Calculated properties

We ran DFT-r2SCAN on Zr2Ni (space group No. 62) and found that its mean atomic volume is 19.0 Å³/atom. In the lab, Zr2Ni (I4/mcm) shows a volume of 18.32 Å³/atom (diffraction).
When BaSm2ZnO5 (space group Pnma) is calculated with DFT-r2SCAN, the mean atomic volume is 14.6 Å³/atom. As measured, it has a volume of 14.64 Å³/atom (diffraction).
We ran DFT-r2SCAN on Ta2Co2InSb (space group No. 122) and found that its mean atomic volume is 17.2 Å³/atom.
When Cs3LaTm2Te6 (space group No. 12) is calculated with r2SCAN+rVV10, the mean atomic volume is 39.5 Å³/atom.
We ran DFT-r2SCAN on Cu2ZrAl (space group No. 194) and found that its mean atomic volume is 15.3 Å³/atom.
When Ba2HfS4 (space group No. 62) is calculated with r2SCAN+rVV10, the mean atomic volume is 29.2 Å³/atom.
We ran DFT-r2SCAN on ScSn2 (space group Cmcm) and found that its mean atomic volume is 23.6 Å³/atom.
We ran DFT-r2SCAN on Ag5Zn4In (space group P4/mmm) and found that its mean atomic volume is 16.4 Å³/atom.
When NaGa2I3 (space group No. 139) is calculated with r2SCAN+rVV10, the mean atomic volume is 34.0 Å³/atom.
When Co5ZnAl2B2 (space group No. 127) is calculated with DFT-r2SCAN, the mean atomic volume is 10.0 Å³/atom.
When CaEuO(BO3) (space group Pnma) is calculated with DFT-r2SCAN, the mean atomic volume is 13.4 Å³/atom.
When Th2CoB10 (space group No. 55) is calculated with DFT-r2SCAN, the mean atomic volume is 10.1 Å³/atom. As measured, it has a volume of 10.16 Å³/atom (diffraction).